First-principles data

PBE run on Ti2Ag (I4/mmm), (110) surface, 10.4 Å film finished: average distance from each atom to its closest neighbor = 2.781 Å, distance between the top and bottom atomic planes of the slab = 8.240 Å, smallest interatomic separation = 2.716 Å
PBEsol run on monoclinic NbAsP (#8) finished: lattice parameter a = 9.098 Å, lattice parameter b = 3.306 Å, c-axis length = 13.39 Å, calculated density = 6.607 g/cm3, average distance from each atom to its closest neighbor = 2.514 Å, conventional-cell β = 97.02 deg
RPBE run on ScAlN2, (110)-oriented film, ~8 Å slab cut parallel to the {100} planes of the cubic parent structure finished: EA = 1.97 eV
r2SCAN run on Ge3Si3N8 (P-6), neutral Si-on-Ge antisite, 28-atom cell, from the pure elements finished: energy of formation = -2.61 eV
PBEsol run on elpasolite dipotassium sodium aluminum hexafluoride finished: computed direct gap E_g,dir = 7.032 eV
PET-OMat-S (machine-learned potential) run on orthorhombic CdMg3S2Se2 (#35) finished: Θ_D (elastic) = 256.8 K
revTPSS run on triclinic Si9Ge3N16 (#1), neutral N vacancy (VN) (site 6 of 16), 28 atoms/cell (remark: doubtful: the moment doesn't fit the electron count, so bands are partly filled on this k-mesh) finished: net μ_spin per cell = 0.500 μ_B, maximum site-projected spin moment = 0.084 μ_B
PET-OMAD-S+D3(BJ) (machine-learned potential) run on monoclinic BiSbS3 (#8) finished: average volume per atom = 22.3 Å³/atom
PBEsol run on trigonal NbWSe2Te2 (#156), neutral Te vacancy (VTe) (next to 3 Nb), 24 atoms/cell (remark: doubtful) finished: D(E) averaged from about 0.4 eV below to about 0.4 eV above E_F = 0.267 states/eV per atom
LDA run on trigonal GeSiCSn (#156), (11-20) slab, 7.5 Å thick (remark: doubtful: it includes the strain energy of another functional's geometry) finished: surface energy γ = 0.99 J m⁻²
r2SCAN run on omega-tungsten diboride, substitutional O on the B site (OB) (site 3 of 3), 12.5% O doping finished: lattice parameter a = 2.952 Å, c-axis length = 15.30 Å, mean dopant–neighbour distance over the 3 closest atoms = 1.953 Å, atomic volume change ΔΩ/Ω_0 = 5.116 %
PBE+D3(BJ) run on trigonal Hf2TaS5Se (#156) finished: D(E) averaged from about 0.4 eV below to about 0.4 eV above E_F = 0.246 states/eV per atom
PBE run on wurtzite beryllium selenide, (11-20) slab, 11.0 Å thick finished: average distance from each atom to its closest neighbor = 2.198 Å, distance between the top and bottom atomic planes of the slab = 9.361 Å, smallest interatomic separation = 2.147 Å
HSE06@PBE run on yellow thallous iodide, 2D sheet, layer count 3 finished: computed bandgap = 2.73 eV; vs lab value: bulk TlI (Cmcm): band gap 2.8 eV
LDA run on WMoS3Se (Cm) (remark: doubtful) finished: electron effective mass = 0.66 m_0
PBE run on orthorhombic HfWO4 (#65), (010) slab, 14.0 Å thick finished: electron work function = 3.47 eV
PBEsol run on Sn3Ge3H2, 2D sheet, outermost H replaced by Cl finished: electron work function = 5.86 eV
PBE+D3(BJ) run on 2H-molybdenum(IV) sulfide (#194), substitutional In on the Mo site (InMo), 1 out of 8 finished: lattice parameter a = 3.222 Å, c-axis length = 11.91 Å, mean dopant–neighbour distance over the 6 closest atoms = 2.542 Å, atomic volume change ΔΩ/Ω_0 = 3.336 %
PBEsol run on CaAu2Cd, (110)-oriented film, ≈7 Å thick, Ca → Mg substitution at the outermost Ca sites finished: electron work function = 4.37 eV
PBE+D3(BJ) run on trigonal VSSe (#156) finished: lattice parameter a = 3.212 Å, c-axis length = 23.92 Å
HSE06@PBE run on monoclinic silicon(IV) oxide (SiO2) (#9) finished: computed direct gap E_g,dir = 7.360 eV; vs lab value: SiO2 (P42/mnm): optical gap 8.75 eV (single crystal, 290 K, optical absorption threshold)
PBEsol run on rhombohedral ZnCdSn2O6 (#146) finished: electron effective mass = 0.17 m_0
PBEsol run on hexagonal NbSiC2 (#186), (11-20) slab, 6.4 Å thick finished: computed bandgap = 0.49 eV
PBE run on ZrTiSi2 (Pmn21), (100) surface, 7.5 Å film finished: D(E) averaged from about 0.2 eV below to about 0.2 eV above E_F = 0.598 states/eV per atom